DFT results

When P2S [P2_1/m, no. 11] is calculated with rev-vdW-DF2, the volume is 19.8 Å³/atom.
We ran vdW-DF3-opt2 on Co2TaSi2 [I4/mmm, no. 139] and found that its volume is 12.5 Å³/atom.
We ran r²SCAN on As2S2Se [Pnnm, no. 58] and found that its volume is 23.3 Å³/atom.
When Mg3ScAg4 [P4/mmm, no. 123] is calculated with HSE, the volume is 19.0 Å³/atom.
We ran EAM (force field) on Co9CuPd2 [Immm, no. 71] and found that its volume is 12.0 Å³/atom.
When Mg2Ge2PBi3 [C2] is calculated with vdW-DF-cx, the volume is 31.3 Å³/atom.
We ran HSE on Ca4Pd4MgZn [C2/m, no. 12] and found that its volume is 22.4 Å³/atom.
When TaAu [P4/nmm, no. 129] is calculated with EAM (force field) (remark: doubtful: it relaxed to a cell whose proportions differ from the given one's by over 8%), the volume is 17.6 Å³/atom.
We ran r²SCAN on MgHg3SSe2Te [Cm] and found that its volume is 29.2 Å³/atom.
When InGa2BAs4 [Pmm2, no. 25] is calculated with r²SCAN, the volume is 21.6 Å³/atom.
When Li2AuAs [P6_3/mmc, no. 194] is calculated with r²SCAN, the volume is 16.8 Å³/atom.
When SnSSe [I4_1md, no. 109] (uniaxial strain ε = +1.5% along [110]) is calculated with BLYP, the volume is 28.6 Å³/atom.
We ran GGA-PBEsol on LaCoZnGa2 [I-4m2] and found that its volume is 18.0 Å³/atom.
When Zr2S [P-3m1, no. 164] is calculated with r2SCAN-L, the volume is 20.3 Å³/atom.
When Ta5Si [R-3m, no. 166] is calculated with HSE, the volume is 17.8 Å³/atom.
When Ag2CdZrS4 [I-42m, no. 121] (biaxial ε∥ = -0.5%, (100) plane) is calculated with HSE, the volume is 24.8 Å³/atom.
We ran HSE on SrPbF6 (strontium hexafluoroplumbate(IV)) [Fm-3m, no. 225] and found that its volume is 22.5 Å³/atom. As measured, SrPbF6 (P42/mmc) has a volume of 15.20 Å³/atom (diffraction).
When MgZnTe2 [Pmc2_1, no. 26] (biaxial ε∥ = -1.2%, (100) plane) is calculated with r²SCAN, the volume is 30.8 Å³/atom.
We ran PET-MAD-S 1.6 (machine-learned potential) on SrPb2Se3 [P-3m1, no. 164] and found that its volume is 30.0 Å³/atom.
We ran PET-OMAD-S (machine-learned potential) on MgZnO2 [Pmmn, no. 59] and found that its volume is 9.5 Å³/atom.
We ran r²SCAN on Al4BAs3Sb2 [Cm, no. 8] and found that its volume is 23.2 Å³/atom.
When Ba2TeBr2 [R-3m, no. 166] is calculated with r2SCAN+D3(BJ), the volume is 42.2 Å³/atom.
When CrB-type scandium monosilicide (uniaxial strain ε = -1% along [010]) is calculated with HSE, the volume is 17.8 Å³/atom.
We ran MACE-MPA-0 (machine-learned potential) on NaAuPbSe2 [P2/c] and found that its volume is 28.5 Å³/atom.